[EAM (force field)] Fe2Pd2Ni3 (C2/m), -0.8% biaxial strain in the (001) plane: cell volume per atom = 12.3 Å³ per atom
[PET-MAD-S 1.6+D3(BJ) (machine-learned potential)] H₆MgSr₂ (P-3m1, #164): cell volume per atom = 11.8 Å³ per atom
[PET-OMat-S+D3(BJ) (machine-learned potential)] Al₂Cu₃GaSe₆ (C2, #5): cell volume per atom = 20.1 Å³ per atom
[r2SCAN+SOC] Br₂Fr₃H (P-3m1, #164): cell volume per atom = 46.0 Å³ per atom
[MACE-MPA-0 (machine-learned potential)] CaCoOS (Cmc2₁, #36): cell volume per atom = 16.9 Å³ per atom
[r²SCAN] scheelite-type barium molybdate, biaxial ε∥ = +3%, (001) plane: cell volume per atom = 17.2 Å³ per atom [measured: unstrained BaMoO4 (I41/a): volume = 16.67 Å³/atom (298 K, diffraction)]
[PBEsol] AsB₅P₂Sb₂ (P1, #1), P1 ordering, 67% unlike pairs: cell volume per atom = 14.2 Å³ per atom
[HSE06] LaNbO₆Pb₂ (C2/m, #12): cell volume per atom = 15.6 Å³ per atom
[r2SCAN+D3(BJ)] tetradymite-type Bi2Te2Se (R-3m), +4.5% uniaxial strain along [11-20]: cell volume per atom = 33.4 Å³ per atom
[PBEsol] In₂O₄Yb (C2/m, #12) (remark: doubtful: it relaxed to a cell whose proportions differ from the given one's by over 8%): cell volume per atom = 14.4 Å³ per atom
[SevenNet-l3i5 (machine-learned potential)] FNb₂O₇Sb (Cmmm, #65), biaxial ε∥ = +1.5%, (001) plane: cell volume per atom = 12.9 Å³ per atom
[PBEsol] AlAuSe₄Ti (I-4, #82): cell volume per atom = 24.4 Å³ per atom
[rVV10] Hf₂S₅TaTe (P3m1, #156), biaxial ε∥ = -0.8%, (0001) plane: cell volume per atom = 22.7 Å³ per atom
[r2SCAN+D3(BJ)] TeF₆ (tellurium hexafluoride) (Im-3m, #229), under an applied pressure of 6 GPa: cell volume per atom = 14.3 Å³ per atom
[r²SCAN] SrPbF₆ (strontium hexafluoroplumbate) (R-3, #148): cell volume per atom = 13.5 Å³ per atom [measured: SrPbF6 (P42/mmc): volume = 15.20 Å³/atom (diffraction)]
[r²SCAN] Y4O3 (R-3m), at 4 GPa: cell volume per atom = 16.2 Å³ per atom
[r²SCAN] MgTe2O5 (C2/c): cell volume per atom = 14.2 Å³ per atom [measured: MgTe2O5 (Pbcn): volume = 14.44 Å³/atom (295 K, diffraction)]
[SevenNet-0 (machine-learned potential)] AlCdRh₄TiZn (P4mm, #99), +3% uniaxial deformation along [001]: cell volume per atom = 14.8 Å³ per atom
[SOGGA11] Hf3Zr2VN6 (P3m1): cell volume per atom = 11.2 Å³ per atom
[PBEsol] Ba₂LuO₆Ru (Fm-3m, #225), initial space group: Fm-3m: cell volume per atom = 14.0 Å³ per atom [measured: volume = 14.15 Å³/atom (diffraction)]
[r2SCAN+rVV10] C₂H₁₂Ga₂N₂ (P2₁/c, #14): cell volume per atom = 9.3 Å³ per atom
[r2SCAN+D3(BJ)] alpha-carbon monoxide, under an applied pressure of 1.5 GPa: cell volume per atom = 16.5 Å³ per atom
[PET-OMat-S (machine-learned potential)] PbMgSn2SeS3 (Cm): cell volume per atom = 25.1 Å³ per atom
[CHGNet 0.3.0 (machine-learned potential)] MnPb₄ (Fmmm, #69), biaxial ε∥ = -1%, (001) plane (remark: not the ground state): cell volume per atom = 30.7 Å³ per atom
[SevenNet-l3i5 (machine-learned potential)] CoCu₃Pt₂ (Pmmm, #47): cell volume per atom = 13.0 Å³ per atom
[HSEsol] AgGdMg₂ (I4/mmm, #139): cell volume per atom = 21.6 Å³ per atom
[r2SCAN+D3(BJ)] C₁₈H₁₆Cl₂N₄O₂Te₂ (P-1, #2): cell volume per atom = 11.8 Å³ per atom
[HSE06] NiO₆SSr (P312, #149), biaxial ε∥ = -0.5%, (0001) plane: cell volume per atom = 11.2 Å³ per atom
[rVV10] C₄H₁₂Br₄FeP (F-43m, #216), under an applied pressure of 1 GPa: cell volume per atom = 13.8 Å³ per atom
[PBEsol] BeMg₃Se₂Te₂ (Pmm2, #25): cell volume per atom = 26.8 Å³ per atom
[LDA] Co₄Rh (I4/m, #87), under an applied pressure of 16 GPa (remark: doubtful): cell volume per atom = 10.0 Å³ per atom
[SevenNet-0 (machine-learned potential)] BaO₆PbTi₂ (P4/mmm, #123): cell volume per atom = 12.8 Å³ per atom